First-principles data

wurtzite AlAs (P63mc); HSE; calculated band gap 2.4 eV; vs expt.: AlAs (F-43m): band gap = 2.17 eV (indirect, approximate)
PtO2, nanosheet, biaxial strain ε_∥ = -1.6%; DFT-LDA; calculated direct band gap 2.155 eV
14H-SiC, (10-10) biaxial strain, ε = +1%; GGA-PBE; V/N 11 A^3/atom; vs expt.: unstrained SiC (P3m1): volume = 10.35 Å³/atom (diffraction)
Zn2SeS (P-4m2), biaxially strained by +2% in the (001) plane, cell otherwise fixed; PBE+D3(BJ); calculated direct band gap 1.512 eV